Compound  Symmetry  System  Functional  Remark  Result  experiment
C20H14N2O8  P-1  at 8 GPa  r²SCAN+D3(BJ)  -  lowest q = 0 optical phonon frequency ν_opt (minus sign if imaginary) 53.68 cm^-1  -
tetragonal calcium titanate  No. 127  -  MACE-MPA-0 (machine-learned potential)  -  ΔHf -3.27 eV/atom  CaTiO3 (orthorhombic perovskite, Pnma): formation enthalpy = -1660.6 kJ/mol (298 K)
tetragonal Cd5S4Se  No. 87  +2% uniaxial strain along [001]  DFT-LDA  -  theoretical Eg 0.00 eV  -
LaScP2  R-3m  -  OFR2  -  density of states N(E) averaged over approximately EF ± 0.2 eV 0.114 states/eV per atom  -
tetragonal BaZnSb2 (barium zinc antimonide)  No. 129  -  GGA-PBEsol  without LO-TO splitting  maximum zone-center phonon frequency (no LO-TO splitting) 183 cm^-1  -
tetragonal Y2NiZn intermetallic  No. 123  -  HISS  -  theoretical Eg 0.00 eV  -
Nb6WFe  Amm2  -  HSE  -  density of states N(E) averaged over approximately EF ± 0.2 eV 0.626 states/eV per atom  -
tetragonal germanium tetrabromide  No. 121  at 6 GPa  MACE-MPA-0+D3(BJ) (machine-learned potential)  -  cell volume per atom 26.5 Å³ per atom  GeBr4 (P21/c) at ambient pressure: volume = 34.68 Å³/atom (93 K, diffraction)
monoclinic Ti2Rh2ZnCu intermetallic  No. 12  -  GGA-PBEsol  -  reflectance at 589 nm 51.23 %; 589 nm extinction coefficient 2.912; optical constant n at 193 nm 0.913; 193 nm extinction coefficient 2.019  -
rhombohedral NaLi2CrF6 (sodium lithium chromium fluoride)  No. 148  on the lattice of NaLi2MoF6  GGA-PBEsol  -  theoretical Eg 2.35 eV  -
rhombohedral Mn2Ni3 intermetallic  No. 166  -  GGA-PBEsol  -  cell volume per atom 10.3 Å³ per atom  -
cubic PbNbO3 (lead niobium oxide)  No. 221  on the lattice of PbTiO3  GGA-PBEsol  -  theoretical Eg 0.00 eV  -
rhombohedral Fe3Co2Al3 intermetallic  No. 160  at 6 GPa  GGA-PBEsol  -  volume change -2.758 %  -
tetragonal BTO  No. 87  -  vdW-DF-C09  doubtful: it includes the strain energy of another functional's geometry  ΔHf -3.34 eV/atom  BaTiO3 (P4mm): formation enthalpy = -1659.8 kJ/mol (298 K)
tetragonal Sc4HfTaCo6 intermetallic  No. 139  -  HSE  -  density of states N(E) averaged over approximately EF ± 0.4 eV 0.323 states/eV per atom; electron spin polarization in an energy window around EF 37.30 %; max. atomic spin moment ms 1.579 Bohr magnetons  -
monoclinic Nb2NiBi intermetallic  No. 11  -0.5% biaxial strain in the (010) plane  HSE  -  cell volume per atom 17.9 Å³ per atom  -
scheelite-type NaO4I  I41/a  -0.5% biaxial strain in the (001) plane  GGA-PBEsol  -  unit-cell edge length a 5.313 angstrom; lattice parameter c 11.77 angstrom; ρ 4.276 g cm⁻³; mean distance to the closest neighbouring atom 1.911 angstrom; minimum first-shell distance around Na 2.499 angstrom; largest Na–ligand distance in the first coordination shell 2.554 angstrom  unstrained NaO4I (scheelite type, I41/a): a = 5.32, c = 11.93 Å, density = 4.174 g/cm³ (single crystal, X-ray density, X-ray diffraction)
monoclinic Ba3Al2GeSi  No. 12  -  PET-OMat-S (machine-learned potential)  -  ΔHf -0.41 eV/atom  -
rhombohedral magnesium germanium nitride  No. 166  +1% uniaxial strain along [1-100]  DD-r²SCANH  -  theoretical direct band gap 4.866 eV  MgGeN2 (Pna21): band gap = 4.28 eV (film, optical transmittance)
PbSn2Se3  P-3m1  -  SCAN  doubtful: it includes the strain energy of another functional's geometry  ΔHf -0.42 eV/atom  -
tetragonal Ti2Nb2WRu3 intermetallic  No. 99  -  HSE  without LO-TO splitting  maximum zone-center phonon frequency (no LO-TO splitting) 367 cm^-1  -
SrB2O4  Cccm  on the lattice of CaB2O4  SCAN  -  strong-absorption onset (α = 10 μm⁻¹) 9.420 eV; reflectance at 589 nm 6.927 %; optical constant n at 589 nm 1.714; 589 nm extinction coefficient 0.000; optical constant n at 193 nm 1.902; 193 nm extinction coefficient 0.034  unstrained SrB2O4 (Pbcn): refractive index = 1.65 (powder, at 589 nm, middle principal value, grain immersion)
orthorhombic AgBi2Sb (silver bismuth antimonide)  No. 47  -  MACE-MPA-0 (machine-learned potential)  -  cell volume per atom 29.8 Å³ per atom  -
NaLaAg2Cl6  R3  at 6 GPa  r²SCAN+rVV10  -  me* 0.51 m₀  -
rhombohedral Ag3Cu2NiBi2 intermetallic  No. 160  -  r²SCAN  -  cell volume per atom 18.0 Å³ per atom  -
Ni2CuSn  Fm-3m  -  r²SCAN  -  ΔHf -0.10 eV/atom  -
orthorhombic Fe5MnNi6 intermetallic  No. 71  -  r²SCAN  doubtful: it includes the strain energy of another functional's geometry  ΔHf -0.08 eV/atom  -
TiVIr6  P-6m2  at 20 GPa  HSE  -  cell volume per atom 13.1 Å³ per atom  -
orthorhombic MgHF  No. 31  -  HSE06+BSE  -  EB of the lowest-lying direct exciton 0.815 eV; E_opt (first bright exciton) 5.623 eV; 589 nm refractive index with excitonic contributions included 1.736  -
Ba2TiTaO6  Fm-3m  at 4.5 GPa  WC  -  theoretical Eg 0.00 eV  -
orthorhombic Ni3B2 (nickel boride)  No. 71  -  GGA-PBEsol  -  density of states N(E) averaged over approximately EF ± 0.2 eV 0.411 states/eV per atom  -
CsKI2O6  Pm  +1.5% biaxial strain in the (001) plane, other dimensions held  DD-RSH-CAM  -  theoretical Eg 6.02 eV  -